Simulation summary

PBE+D3(BJ) run on SiO2 in I4/mcm finished: G_Hill = 27.41 GPa, polycrystalline Young's modulus (Hill) = 69.01 GPa; vs experiment: SiO2 (amorphous): Young's modulus = 70 GPa (293 K); SiO2 (amorphous, fused silica): shear modulus = 31.2 GPa (listed as c44 of the isotropic solid)
MACE-MPA-0 (machine-learned potential) run on C6NbTa5 in Cmmm, no. 65 finished: G_Hill = 210.6 GPa, polycrystalline Young's modulus (Hill) = 532.7 GPa
MACE-MPA-0 (machine-learned potential) run on Al2InO6Sc in R3, no. 146 finished: G_Hill = 90.41 GPa, polycrystalline Young's modulus (Hill) = 234.0 GPa, elastic stiffness c11 = 328.5 GPa, elastic stiffness c12 = 141.3 GPa, elastic stiffness c13 = 110.3 GPa, elastic stiffness c33 = 325.9 GPa
MACE-MPA-0+D3(BJ) (machine-learned potential) run on ordered AlIn0.5Ga0.5O3 in P-3m1, no. 164 finished: G_Hill = 91.92 GPa, polycrystalline Young's modulus (Hill) = 238.6 GPa, elastic stiffness c11 = 299.5 GPa, elastic stiffness c12 = 167.4 GPa, elastic stiffness c13 = 125.1 GPa, elastic stiffness c33 = 335.1 GPa
MACE-MPA-0+D3(BJ) (machine-learned potential) run on Cs2GeI6 in Fm-3m, no. 225 finished: G_Hill = 3.67 GPa, polycrystalline Young's modulus (Hill) = 10.00 GPa, elastic stiffness c11 = 14.12 GPa, elastic stiffness c12 = 11.04 GPa, elastic stiffness c44 = 6.49 GPa, Voigt-Reuss-Hill Poisson ratio ν_VRH = 0.362
MACE-MPA-0 (machine-learned potential) run on NbTe4 in P4/mcc, no. 124 finished: G_Hill = 25.81 GPa, polycrystalline Young's modulus (Hill) = 64.60 GPa, elastic stiffness c11 = 91.95 GPa, elastic stiffness c12 = 31.82 GPa, elastic stiffness c13 = 18.66 GPa, elastic stiffness c33 = 73.26 GPa
DFT (PBE) run on cubic BaO3Ti finished: G_Hill = 106.4 GPa, polycrystalline Young's modulus (Hill) = 261.8 GPa, elastic stiffness c11 = 279.6 GPa, elastic stiffness c12 = 102.7 GPa, elastic stiffness c44 = 120.5 GPa; vs experiment: Young's modulus = 120 GPa (cubic, ceramic, above Tc), C11 = 214 GPa (cubic), C12 = 140 GPa (cubic), C44 = 108 GPa (cubic, single crystal, paraelectric phase); BaO3Ti (tetragonal, P4mm): shear modulus = 67 GPa (polycrystal, 293 K)
PET-OMat-S (machine-learned potential) run on MnFeC2O6 in R-3 finished: G_Hill = 47.48 GPa, polycrystalline Young's modulus (Hill) = 123.1 GPa, elastic stiffness c11 = 202.8 GPa, elastic stiffness c12 = 77.61 GPa, elastic stiffness c13 = 60.97 GPa, elastic stiffness c33 = 128.9 GPa
PBE+D3(BJ) run on cubic perovskite AgF3Mg finished: G_Hill = 40.12 GPa, polycrystalline Young's modulus (Hill) = 104.0 GPa, elastic stiffness c11 = 152.9 GPa, elastic stiffness c12 = 51.25 GPa, elastic stiffness c44 = 34.24 GPa
PET-OMAD-S (machine-learned potential) run on AlN3W2 in P3m1, no. 156 finished: G_Hill = 68.01 GPa, polycrystalline Young's modulus (Hill) = 187.4 GPa, elastic stiffness c11 = 316.9 GPa, elastic stiffness c12 = 195.4 GPa, elastic stiffness c13 = 198.0 GPa, elastic stiffness c33 = 544.2 GPa
PET-OMAD-S (machine-learned potential) run on TaWMoN3 in P-6m2 finished: G_Hill = 146.5 GPa, polycrystalline Young's modulus (Hill) = 383.9 GPa, elastic stiffness c11 = 534.2 GPa, elastic stiffness c12 = 202.7 GPa, elastic stiffness c13 = 237.0 GPa, elastic stiffness c33 = 620.6 GPa
MACE-MPA-0 (machine-learned potential) run on ordered Mg0.5Zn0.5O in Pmn2_1, no. 31 finished: G_Hill = 43.49 GPa, polycrystalline Young's modulus (Hill) = 117.0 GPa
MACE-MPA-0 (machine-learned potential) run on Fe6Ga6Mg in P6/mmm, no. 191 finished: G_Hill = 60.16 GPa, polycrystalline Young's modulus (Hill) = 153.1 GPa, elastic stiffness c11 = 207.0 GPa, elastic stiffness c12 = 94.83 GPa, elastic stiffness c13 = 39.12 GPa, elastic stiffness c33 = 248.8 GPa
MACE-MPA-0 (machine-learned potential) run on LuO3Sc in R3m, no. 160 finished: G_Hill = 61.53 GPa, polycrystalline Young's modulus (Hill) = 162.8 GPa, elastic stiffness c11 = 239.5 GPa, elastic stiffness c12 = 136.1 GPa, elastic stiffness c13 = 101.0 GPa, elastic stiffness c33 = 228.6 GPa
SevenNet-0 (machine-learned potential) run on FeNi2 in I4/mmm finished: G_Hill = 44.58 GPa, polycrystalline Young's modulus (Hill) = 119.2 GPa, elastic stiffness c11 = 189.0 GPa, elastic stiffness c12 = 59.97 GPa, elastic stiffness c13 = 108.5 GPa, elastic stiffness c33 = 176.7 GPa
DFT (PBEsol) run on Al2InP3 in P3m1, no. 156 finished: G_Hill = 40.29 GPa, polycrystalline Young's modulus (Hill) = 103.4 GPa, elastic stiffness c11 = 140.8 GPa, elastic stiffness c12 = 52.81 GPa, elastic stiffness c13 = 44.41 GPa
SevenNet-0 (machine-learned potential) run on TiPdZn2 in P4/mmm (remark: doubtful: it relaxed to a cell whose proportions differ from the given one's by over 8%) finished: G_Hill = 28.42 GPa, polycrystalline Young's modulus (Hill) = 79.76 GPa, elastic stiffness c11 = 157.7 GPa, elastic stiffness c12 = 116.8 GPa, elastic stiffness c13 = 132.0 GPa, elastic stiffness c33 = 168.0 GPa
RPBE run on rock-salt SSn finished: G_Hill = 29.70 GPa, polycrystalline Young's modulus (Hill) = 74.32 GPa, elastic stiffness c11 = 117.1 GPa, elastic stiffness c12 = 16.17 GPa, elastic stiffness c44 = 20.52 GPa, Voigt-Reuss-Hill Poisson ratio ν_VRH = 0.251; vs experiment: SSn (Pnma): shear modulus = 23.1 GPa (at room temperature, from the speeds of sound, on a sintered polycrystal), Young's modulus = 39.6 GPa (ultrasonic pulse echo), Poisson's ratio = 0.251 (polycrystal, 97% dense, ultrasonic longitudinal and transverse speeds)
DFT (r2SCAN) run on CaMgFeH6 in F-43m finished: G_Hill = 50.04 GPa, polycrystalline Young's modulus (Hill) = 122.0 GPa, elastic stiffness c11 = 160.3 GPa, elastic stiffness c12 = 28.60 GPa, elastic stiffness c44 = 41.59 GPa
MACE-MPA-0 (machine-learned potential) run on Ca3GeS in Pnma, no. 62 finished: G_Hill = 19.33 GPa, polycrystalline Young's modulus (Hill) = 49.85 GPa, total-energy difference E − E_Imma = -59.69 meV/atom, Voigt-Reuss-Hill Poisson ratio ν_VRH = 0.290, longitudinal sound speed in the polycrystalline material = 4.978 km s⁻¹, transverse acoustic velocity vT in polycrystalline form = 2.709 km s⁻¹
MACE-MPA-0 (machine-learned potential) run on CN8Si5 in R-3m, no. 166 finished: G_Hill = 166.5 GPa, polycrystalline Young's modulus (Hill) = 420.3 GPa, elastic stiffness c11 = 623.8 GPa, elastic stiffness c12 = 153.9 GPa, elastic stiffness c13 = 106.5 GPa, elastic stiffness c33 = 672.0 GPa
PBE+D3 run on rhombohedral Bi2Se3 in R-3m finished: G_Hill = 21.47 GPa, polycrystalline Young's modulus (Hill) = 52.75 GPa, elastic stiffness c11 = 84.11 GPa, elastic stiffness c12 = 22.01 GPa, elastic stiffness c13 = 19.15 GPa, elastic stiffness c33 = 33.06 GPa; vs experiment: Bi2Se3 (R-3m): Young's modulus = 110.2 GPa (Se-deficient, Bi-rich, c-axis-oriented film on InP(111), nanoindentation)
DFT (r2SCAN) run on cubic O3SnSr in Pm-3m, no. 221 finished: G_Hill = 102.5 GPa, polycrystalline Young's modulus (Hill) = 256.2 GPa, elastic stiffness c11 = 327.1 GPa, elastic stiffness c12 = 92.45 GPa, elastic stiffness c44 = 93.70 GPa
MACE-MPA-0 (machine-learned potential) run on AuZn3 in Pm-3m, no. 221 finished: G_Hill = 19.59 GPa, polycrystalline Young's modulus (Hill) = 54.90 GPa, elastic stiffness c11 = 121.9 GPa, elastic stiffness c12 = 77.66 GPa, elastic stiffness c44 = 18.07 GPa, Voigt-Reuss-Hill Poisson ratio ν_VRH = 0.401
SevenNet-0 (machine-learned potential) run on Nb2O8TaTi in Pm, no. 6 finished: G_Hill = 66.59 GPa, polycrystalline Young's modulus (Hill) = 178.3 GPa
MACE-MPA-0 (machine-learned potential) run on hexagonal-diamond Ge, relaxed from the hexagonal diamond structure finished: G_Hill = 47.00 GPa, polycrystalline Young's modulus (Hill) = 117.1 GPa, elastic stiffness c11 = 140.9 GPa, elastic stiffness c12 = 49.75 GPa, elastic stiffness c13 = 35.70 GPa, elastic stiffness c33 = 167.8 GPa; vs experiment: Ge (Fd-3m): shear modulus = 54.5 GPa (isotropic aggregate from single-crystal elastic data), Young's modulus = 130 GPa
EAM (force field) run on Al2Co2Cu3 in R3m, no. 160 finished: G_Hill = 30.29 GPa, polycrystalline Young's modulus (Hill) = 81.15 GPa, elastic stiffness c11 = 131.6 GPa, elastic stiffness c12 = 60.94 GPa, elastic stiffness c13 = 49.99 GPa, elastic stiffness c33 = 177.2 GPa
PET-OMAD-S (machine-learned potential) run on ordered InP0.125As0.875 in Pm, no. 6 finished: G_Hill = 26.49 GPa, polycrystalline Young's modulus (Hill) = 68.52 GPa, Voigt-Reuss-Hill Poisson ratio ν_VRH = 0.293, empirically estimated Vickers hardness = 4.000 GPa, longitudinal sound speed in the polycrystalline material = 4.064 km s⁻¹, transverse acoustic velocity vT in polycrystalline form = 2.198 km s⁻¹
PET-OMat-S (machine-learned potential) run on Sb2Ta3V3 in Pmm2, no. 25 finished: G_Hill = 69.76 GPa, polycrystalline Young's modulus (Hill) = 182.9 GPa
SevenNet-l3i5 (machine-learned potential) run on CuGaMg4O6 in P2/m, no. 10 finished: G_Hill = 72.85 GPa, polycrystalline Young's modulus (Hill) = 185.6 GPa, Voigt-Reuss-Hill Poisson ratio ν_VRH = 0.273, longitudinal sound speed in the polycrystalline material = 7.157 km s⁻¹, transverse acoustic velocity vT in polycrystalline form = 3.996 km s⁻¹, Debye temperature ΘD from the average sound velocity = 616.8 K
SevenNet-0 (machine-learned potential) run on AuCo2 in I4/mmm, no. 139 finished: G_Hill = 45.53 GPa, polycrystalline Young's modulus (Hill) = 121.4 GPa, elastic stiffness c11 = 223.9 GPa, elastic stiffness c12 = 75.59 GPa, elastic stiffness c13 = 99.51 GPa, elastic stiffness c33 = 128.3 GPa
PET-OMat-S (machine-learned potential) run on Al5P3As2 in R3m finished: G_Hill = 43.60 GPa, polycrystalline Young's modulus (Hill) = 109.7 GPa, elastic stiffness c11 = 141.5 GPa, elastic stiffness c12 = 46.48 GPa, elastic stiffness c13 = 37.82 GPa, elastic stiffness c33 = 151.1 GPa